Computed values

r²SCAN predicts that Mg2Sc2Au [I4/mmm] has a C33 of 81.44 GPa, a C44 of 52.90 GPa, an isotropic Poisson ratio (VRH) of 0.255, a polycrystalline P-wave velocity of 4.615 km s⁻¹, a vt (polycrystal) of 2.646 km s⁻¹ and a Debye temperature ΘD from the average sound velocity of 313.7 K.

As measured, LiNbO3 (phase not stated) has a band gap of 4.19 eV (6 K, indirect, optical absorption). GLLB-SC predicts that ilmenite LN has a calculated energy band gap of 6.70 eV.

When unstrained SrB6 (cubic hexaboride, Pm-3m) is measured, the band gap is 1.15 eV (single crystal, ARPES). r2SCAN+D3(BJ) predicts that strontium hexaboride [Pm-3m] (-2.25% uniaxial strain parallel to [110]) has a calculated energy band gap of 0.00 eV.

PBEsol+DMFT predicts that Co3Ni [I4/mmm] (-1% uniaxial strain parallel to [110]) has a maximum dynamically screened moment of a d shell in the paramagnetic state of 0.943 μB, a largest instantaneous d-shell magnetic moment of 1.656 μB and a ratio of the quasiparticle effective mass to the band mass of 2.506.

r²SCAN predicts that B5AlP5As [P3m1] has a formation enthalpy of -0.30 eV per atom.

In experiments on unstrained S (amorphous), the refractive index is 2.02 (at 589 nm). rev-vdW-DF2 predicts that rhombohedral sulphur (biaxial ε∥ = -1.5%, (11-20) plane) has a strong-absorption edge at α = 10 × 10⁴ cm⁻¹ of 2.603 eV, a reflectivity at 589 nm of 28.92 %, a refractive index n (λ = 589 nm) of 3.324, an extinction coefficient at 589 nm of 0.079, a refractive index n (λ = 193 nm) of 1.752 and an extinction coefficient at 193 nm of 0.597.

LDA predicts that Sr2Pd4As3Pb [P-4m2] has a DOS near EF (about ±0.2 eV) of 0.565 states/eV per atom.

HSE06 gives BaBi2S4 [Cmcm] a calculated energy band gap of 1.51 eV.

rev-vdW-DF2 gives ZnAl2GeN4 [Pm] a calculated energy band gap of 1.62 eV.

HSE06 gives ReSnTeS2Se [Cm] (+3% biaxial strain in the (010) plane, other dimensions held) a DOS near EF (about ±0.4 eV) of 0.274 states/eV per atom.

r²SCAN predicts that MnCo2PtNi4 [P4/mmm] has a DOS near EF (about ±0.2 eV) of 0.693 states/eV per atom, a spin polarisation near the Fermi level of -52.29 %, a largest atomic spin magnetic moment of 3.567 μB and an orbital magnetic moment of the most magnetic element of 0.012 μB.

MACE-MPA-0 (machine-learned potential) predicts that Zr2MnIr2CuAl2 [P-4m2] has a volume per atom of 15.7 Å³/atom.

v2-sregTM predicts that In2GaAl2N5 [I-4m2] has a directional harmonic mean hole mass ⟨1/mh*⟩⁻¹ of 0.402 m₀.

PBEsol gives La2VAlO6 [P4/mmm] a magnetization M of 0.20 μ_B/atom.

CAM-B3LYP predicts that TiSn2S4Se2 [Cm] (on the lattice of ZrSn2S4Se2) has a calculated energy band gap of 3.59 eV.

PBE0 gives C2H2N2S [Pnma] (at 4 gigapascals) a calculated direct band gap of 3.735 eV.